Calculated properties

Measurements on TiNi (P21/m) find a volume of 13.64 Å³/atom (diffraction). When titanium nickelide austenite is calculated with revPBE, the volume per atom is 13.9 A^3/atom.